compound & space group & case & method & remark & atomic volume [A^3/atom] & observed \\
\hline
Sr3Al2As4 & C2/c & - & PET-OMat-S (machine-learned potential) & - & 27.5 & - \\
molybdenum diarsenide & C2/m & at 20 GPa & r2SCAN & - & 15.3 & MoAs2 (C2) at ambient pressure: volume 16.77 Å³/atom (diffraction) \\
SnGe & P-6m2 & -0.75% uniaxial strain along [0001] & r2SCAN & - & 28.6 & - \\
Nb2Ni2GeSi & P4mm & - & MACE-MPA-0 (machine-learned potential) & - & 14.2 & - \\
BiSbS2Te & P2/m & - & r²SCAN+D3(BJ) & - & 27.9 & - \\
CrFeCoPb & F-43m & - & LDA & - & 13.0 & - \\
IrPdCuGa & F-43m & +2% biaxial strain in the (001) plane & rev-vdW-DF2 & - & 14.0 & - \\
LaBrI2 & Cmcm & +1.5% biaxial strain in the (010) plane & optB88-vdW & - & 38.5 & - \\
theta-alumina & - & -0.5% uniaxial strain along [010] & r²SCAN+rVV10 & - & 9.3 & unstrained Al2O3 (C2/m): volume 9.37 Å³/atom (diffraction) \\
Rh7Al & Fm-3m & - & GFN1-xTB (tight binding) & - & 13.5 & - \\
VInAsF6 & P3 & - & PBEsol & doubtful: two programs disagree under PBEsol & 18.6 & - \\
211 MAX phase Hf2AlC & - & - & r2SCAN & - & 16.5 & - \\
Si2GeSn & P3m1 & - & HSE06 & - & 24.2 & - \\
BaAu2Si & Pmmn & - & HSE06 & - & 25.7 & - \\
MgCd3S3Se & Cm & - & PET-OMAD-S (machine-learned potential) & - & 25.0 & - \\
MoWGe4 & Cmmm & - & HSE06 & - & 14.9 & - \\